First-principles data

Task: estimate the DFT (LDA) result for lanthanum(III) oxide (P-3m1, No. 164) (remark: without LO-TO splitting).
Answer: highest phonon wavenumber at q = 0 (without LO–TO splitting) 448 cm^-1
In the lab, it shows a highest zone-centre phonon of 408 cm⁻¹ (single crystal, Raman spectroscopy).

Q: What does DFT-PBEsol give for anatase hafnium dioxide?
A: The bulk modulus B0 is 194 GPa.
When HfO2 (PbCl2 type, Pnma) is measured, the bulk modulus is 340 GPa.

Q: What does PET-MAD-S 1.6 (machine-learned potential) give for wurtzite gallium(III) nitride ((0001) in-plane biaxial strain of -2%)?
A: The lowest optical phonon frequency at Γ (imaginary shown as negative) is 139.0 cm^-1.

Q: What does DFT-PBEsol give for cubic lead titanium oxide (Pm-3m, No. 221) (starting from the Pm-3m structure)?
A: The calculated Eg^dir is 1.586 eV.

Q: What does DFT-PBEsol give for AgLiSe (P4/mmm, No. 123)?
A: The elastic stiffness c44 is -0.31 GPa.

Q: What does DFT-PBE give for wurtzite aluminium arsenide (P63mc, No. 186)?
A: The ρ_calc is 3.601 g/cm³, the mean nearest-neighbour distance is 2.478 Å, the a is 4.042 Å, the c lattice constant is 6.641 Å and the average As-site bond length (4 nearest neighbors) is 2.480 Å.
In experiments on AlAs (cubic, F-43m), the density is 3.76 g/cm³ (300 K).

Q: What does DFT-PBEsol give for a sheet of InGaS2?
A: The calculated E_gap is 2.04 eV.

Task: estimate the PET-MAD-S 1.6+D3(BJ) (machine-learned potential) result for Ba2TiSnO6 (P4/mmm) (+2.4% biaxial strain in the (001) plane).
Answer: average volume per atom 13.8 A^3/atom

Q: What does PET-OMat-S+D3(BJ) (machine-learned potential) give for monoclinic AlNbO4 (C2/m) (-0.5% uniaxial strain along [100])?
A: The energy relative to the unstrained structure is 0.219 meV atom⁻¹ and the applied uniaxial stress (σ > 0 for tension) is -1.168 GPa.

Q: What does DFT-PBEsol give for Li3In2CoO6 (C2/m, No. 12) (remark: doubtful)?
A: The orientationally averaged effective hole mass (harmonic average) is 4.827 m_e.

Task: estimate the PET-OMAD-S (machine-learned potential) result for Ba3HfZr2O9 (Cmmm, No. 65) ((001) in-plane biaxial strain of -3%).
Answer: average volume per atom 13.9 A^3/atom

Q: What does GFN1-xTB (tight binding) give for Ti3SeS2 (P-6m2) (+0.5% uniaxial strain along [0001])?
A: The density of states N(E) averaged over approximately EF ± 0.2 eV is 2.504 states/eV per atom, the energy relative to the unstrained structure is -0.237 meV atom⁻¹ and the applied uniaxial stress (σ > 0 for tension) is 0.545 GPa.

Task: estimate the DFT-r2SCAN result for ordered W0.75Mo0.25Se2 (P-6m2, No. 187) (remark: doubtful: it includes the strain energy of another functional's geometry).
Answer: formation energy from the elements -0.63 eV/atom

Task: estimate the GLLB-SC result for Cd5HgS6 (P3m1, No. 156) (+2.25% [0001]/[11-20] shear strain).
Answer: calculated E_gap 1.64 eV

Task: estimate the revPBE result for a 2D form of ZrSnSe4 (+0.8% in-plane biaxial strain).
Answer: density of states N(E) averaged over approximately EF ± 0.2 eV 0.190 states/eV per atom

Q: What does DFT-r2SCAN give for La2In (P63/mmc) (+3% biaxial strain in the (0001) plane)?
A: The density of states N(E) averaged over approximately EF ± 0.2 eV is 1.416 states/eV per atom, the energy relative to the unstrained structure is 16.29 meV atom⁻¹ and the mean in-plane stress σ∥ (positive = tensile) is 2.532 GPa.